{"formula": "alpha-GeTe", "case": "-2.4% (10-10) biaxial strain", "xc": "LDA", "remark": "doubtful: the gap is so narrow that the bands may be crossed or inverted", "calculated direct band gap [eV]": 0.279}
{"formula": "Al2 Ca1 S4", "sg": "#166", "case": "+3% [1-100]/[0001] shear strain", "xc": "r²SCAN+D3(BJ)", "calculated direct band gap [eV]": 2.275, "measured": "unstrained Al2 Ca1 S4 (Fddd): band gap 4.63 eV (single crystal, 300 K, optical energy gap)"}
{"formula": "Ge1 Pb3 S1 Se3", "sg": "#8", "case": "cell parameters taken from Pb3SnSSe3", "xc": "RS-DDH+SOC", "calculated direct band gap [eV]": 0.684}
{"formula": "C1 Cl1 N1", "sg": "#59", "case": "at 3 gigapascals", "xc": "HISS", "calculated direct band gap [eV]": 7.952}
{"formula": "Br1 F2 K3", "sg": "#71", "case": "+4.5% [100] uniaxial strain", "xc": "SG4", "calculated direct band gap [eV]": 4.688}
{"formula": "Cd2 Hg2 S5 Zn1", "sg": "#160", "case": "-1.5% (0001) biaxial strain", "xc": "HSE06", "calculated direct band gap [eV]": 1.150, "E_strain [meV per atom]": 3.570, "mean in-plane stress (negative in compression) [GPa]": -1.562}
{"formula": "Al1 As4 In3", "sg": "#160", "case": "+2.4% [11-20] uniaxial strain, lateral dimensions fixed", "xc": "r2SCAN", "calculated direct band gap [eV]": 0.342}
{"formula": "Br1 F3 Pd1 Rb1 Tl1", "sg": "#6", "case": "+2% (001) biaxial strain", "xc": "GW (G0W0 from HSE06)", "calculated direct band gap [eV]": 4.942}
{"formula": "Hg3 Mg3 S4 Se2", "sg": "#156", "xc": "HSE06", "calculated direct band gap [eV]": 0.877, "harmonic mean of the directional hole effective masses [m0]": 0.315}
{"formula": "O2 Si1", "sg": "#122", "xc": "LDA", "calculated direct band gap [eV]": 5.707, "measured": "O2 Si1 (P42/mnm): optical gap 8.75 eV (single crystal, 290 K, optical absorption threshold)"}
{"formula": "Hg1 Sc2 Se2 Te2", "sg": "#5", "case": "+1.5% (001) biaxial strain", "xc": "LDA", "calculated direct band gap [eV]": 1.265}
{"formula": "Al1 Ba1 Ga1 Te4", "sg": "#111", "xc": "HSE06", "calculated direct band gap [eV]": 1.734}
{"formula": "Bi1 Ga1 Mg2 O6", "sg": "#146", "case": "-3% (10-10) biaxial strain", "xc": "r2SCAN", "calculated direct band gap [eV]": 2.096}
{"formula": "Ag1 Br3 Sn1", "sg": "#1", "case": "cell parameters taken from AgSnCl3", "xc": "vdW-DF-cx", "calculated direct band gap [eV]": 2.233}
{"formula": "Al2 As2 Ga1 P1", "sg": "#156", "case": "at 4 gigapascals", "xc": "WC", "calculated direct band gap [eV]": 1.560}
{"formula": "LiNbO3-type ZnGeO3", "xc": "HSE06", "calculated direct band gap [eV]": 3.683}
{"formula": "Ba4 S7 Se1 Sn2", "sg": "#1", "xc": "GAM", "remark": "doubtful: the cells may differ in a second way, such as a distortion that only some of them made, so their differences needn't come from the stated change", "calculated direct band gap [eV]": 2.418}
{"formula": "CaSbO2Cl", "sg": "P21/m", "case": "+2% biaxial strain in the (001) plane, other dimensions held", "xc": "TASK", "calculated direct band gap [eV]": 5.155}
{"formula": "Cl6 Rb2 S1", "sg": "#225", "case": "cell parameters taken from Rb2SeCl6", "xc": "HSE06", "calculated direct band gap [eV]": 3.155}
{"formula": "Ag2 Pb2 S3", "sg": "#12", "xc": "evGW@r²SCAN", "calculated direct band gap [eV]": 1.598}
{"formula": "Cs2 Pd1 Se2", "sg": "#71", "xc": "GW (G0W0 from r²SCAN)", "calculated direct band gap [eV]": 2.532}
{"formula": "I4 K1 Rb2 Tl1", "sg": "#10", "case": "+2.4% [100] uniaxial strain, lateral dimensions fixed", "xc": "HSE06", "calculated direct band gap [eV]": 4.318}
{"formula": "Ge1 Si1", "sg": "#51", "case": "+3% (010) biaxial strain", "xc": "HSE06", "calculated direct band gap [eV]": 0.944}
{"formula": "Ag1 In1 Mg2 S4", "sg": "#8", "xc": "SCAN0", "calculated direct band gap [eV]": 2.618}
{"formula": "Al3 Bi4 In1", "sg": "#8", "case": "cell parameters taken from InAl3Sb4", "xc": "PBE0+SOC", "remark": "doubtful: the k-mesh, or the interpolation on it, may be too coarse", "calculated direct band gap [eV]": 0.434}
{"formula": "Ba1 O3 Zr1", "sg": "#140", "xc": "HSE06", "calculated direct band gap [eV]": 4.730, "measured": "Ba1 O3 Zr1 (cubic perovskite, Pm-3m): smallest direct gap 4.86 eV (UV-visible transmittance)"}
{"formula": "Cu2 La1 O4 Y1", "sg": "#164", "xc": "LDA+U", "calculated direct band gap [eV]": 3.154}
{"formula": "Ga3 O8 Sc1 Zn2", "sg": "#166", "xc": "M06-SX", "calculated direct band gap [eV]": 4.860}
{"formula": "Cd1 Mg1 O2", "sg": "#166", "case": "+2.4% (0001) biaxial strain", "xc": "HSE06", "calculated direct band gap [eV]": 3.260}
{"formula": "N3 W1 Y1", "sg": "#161", "case": "at 5 gigapascals", "xc": "r2SCAN", "calculated direct band gap [eV]": 1.922}
{"formula": "B1 Cl2 Cs1 O3 Zn2", "sg": "#155", "case": "-0.5% (0001) biaxial strain", "xc": "GW (G0W0 from HSE06)", "calculated direct band gap [eV]": 7.551}
{"formula": "BeZn3S2Se2", "sg": "Cmm2", "xc": "r2SCAN", "calculated direct band gap [eV]": 2.705}